Calculations on ordered Si$_{0.5}$Ge$_{2.5}$N$_4$ (space group Pm) (+0.75% uniaxial strain along [001]) with r²SCAN+D3(BJ)-ATM yield a volume of 12.0 Å³/atom.
With PET-MAD-S 1.6 (machine-learned potential), we obtain for CCrS (space group Pmn2$_1$) (-0.5% uniaxial strain along [001]) a volume of 11.0 Å³/atom.
With WC, we obtain for ordered GaP$_{0.2}$As$_{0.8}$ (space group I$\bar{4}$) (-0.75% biaxial strain in the (001) plane) a volume of 22.3 Å³/atom.
With PET-OMat-S (machine-learned potential), we obtain for MnNi$_6$Pt (space group Pmm2) a volume of 11.7 Å³/atom.
Calculations on Hf$_2$N$_3$V$_2$ (space group R3m) with DFT (LDA) yield a volume of 10.9 Å³/atom.
With PBE+D3(BJ), we obtain for ordered WSe$_{1.5}$Te$_{0.5}$ (space group Imm2) a volume of 21.0 Å³/atom.
Calculations on Co2RhNiP2 (space group P-62m) with DFT (PBE) yield a volume of 11.7 Å³/atom.
With optB86b-vdW, we obtain for PdPtSn$_2$ (space group P$\bar{3}$m1) a volume of 20.3 Å³/atom.
With rSCAN, we obtain for sudburyite (PdSb) (space group P6$_3$/mmc) a volume of 20.6 Å³/atom. Measurements on PdSb (P63/mmc) find a volume of 20.10 Å³/atom (diffraction).
With DFT (PBE), we obtain for Ba2SrTi3O9 (space group Cm) (-1% biaxial strain in the (001) plane) a volume of 12.8 Å³/atom.
Calculations on AuCa$_2$N (space group Fm$\bar{3}$m) (at 10 GPa) with DFT (PBEsol) yield a volume of 16.6 Å³/atom. In experiments on AuCa2N (Cmcm) at ambient pressure, the volume is 19.89 Å³/atom (diffraction).
With PBE+D3(BJ), we obtain for MoNbS$_8$W$_2$ (space group Imm2) (-1.5% uniaxial strain along [001]) a volume of 17.4 Å³/atom.
With CHGNet 0.3.0 (machine-learned potential), we obtain for AlGa$_6$Sb$_7$ (space group Imm2) (at 3 GPa) a volume of 27.7 Å³/atom.
Calculations on CNNbTi (space group Cm) with DFT (PBEsol) yield a volume of 10.2 Å³/atom.
With optB88-vdW, we obtain for NbWS4 (space group Cm) (-3% uniaxial strain along [010]) a volume of 18.7 Å³/atom.
With DFT (LDA), we obtain for CuAu-I-type GaAs$_{0.5}$Sb$_{0.5}$ a volume of 24.9 Å³/atom.
Calculations on PtZnZr$_4$ (space group C2/m) with DFT (PBEsol) yield a volume of 19.6 Å³/atom.
With Stillinger-Weber (force field), we obtain for Hg$_3$SeTe$_5$Zn$_3$ (space group P3m1) (+1% biaxial strain in the (0001) plane) a volume of 30.2 Å³/atom.
With DFT (PBE), we obtain for ordered Sn$_{0.5}$Si$_{0.5}$O$_2$ (space group Pmma) a volume of 22.6 Å³/atom.
Calculations on Cd$_2$Sb$_2$Sr (space group P$\bar{3}$m1) with optB88-vdW yield a volume of 31.8 Å³/atom. When it is measured, the volume is 30.04 Å³/atom (diffraction).
With DFT (PBEsol), we obtain for AlBrCuN (space group R3m) a volume of 16.5 Å³/atom.
Calculations on InGa2AlP4 (space group Pm) (+0.5% biaxial strain in the (010) plane) with CHGNet 0.3.0 (machine-learned potential) yield a volume of 21.9 Å³/atom.
Calculations on orthorhombic PtSi (space group Pnma) (-1.6% uniaxial strain along [001]) with DFT (PBE) yield a volume of 15.3 Å³/atom. As measured, unstrained PtSi (Pnma) has a volume of 14.95 Å³/atom (diffraction).
With Stillinger-Weber (force field), we obtain for ordered CdS$_{0.5}$Se$_{0.5}$ (space group Cm) (Cm order with 56% unlike pairs) a volume of 26.2 Å³/atom.